Simulation summary

## Zr4V2C3 in P31m
HSE06 results
remark: without LO-TO splitting
ω_max(Γ): 643 1/cm

## Ga2AlBN4 in P3m1
r2SCAN+SOC results
formation enthalpy: -0.79 eV per atom

## In4BPSb4 in R3m
PBEsol results
min. optical phonon freq. at Γ (imag. as negative): -122.0 1/cm

## PtAl in P4/nmm
OFR2 results
reflectance at 589 nm: 55.92 %
n(589 nm): 1.808
extinction coefficient at 589 nm: 2.919
n(193 nm): 1.924
extinction coefficient at 193 nm: 1.852

## HgAg2I4 in I-42m
DD-r2SCANH results
computed energy band gap: 2.81 eV
observed: HgAg2I4 (I-4): band gap 2.45 eV (nanostructure, diffuse reflectance)

## TiNb2AlC2 in P3m1
WC results
remark: doubtful: it includes the strain energy of another functional's geometry
formation enthalpy: -0.72 eV per atom

## Hg3As2I2 in C2/m, pressurized to 3 GPa
LDA results
mean atomic volume: 26.7 Å^3/atom

## Ta8Cd in I4/mmm
PET-OMat-S (machine-learned potential) results
elastic stiffness constant C44: 81.03 GPa
ν_VRH: 0.361

## ScIn2AlN4 in I-4
HSE06+BSE results
n(589 nm) with excitonic effects: 2.623

## LaYSeP in R3m
PET-MAD-S 1.6 (machine-learned potential) results
elastic stiffness constant C44: 55.02 GPa
ν_VRH: 0.265
longitudinal sound velocity v_l (polycrystalline): 4.767 km/s
transverse sound velocity v_t of the polycrystalline aggregate: 2.694 km/s
θ_D^el: 301.9 K

## In4NP3 in R3m, +3% biaxial strain in the (0001) plane
LDA results
remark: doubtful: the average over energy may be far from the value at the Fermi level itself, and can even change the other way
average DOS within approximately ±0.2 eV of the Fermi level: 0.061 states/eV per atom

## MgIrGa in I4mm, biaxial ε_∥ = +2%, (001) plane
BLYP results
mean atomic volume: 16.4 Å^3/atom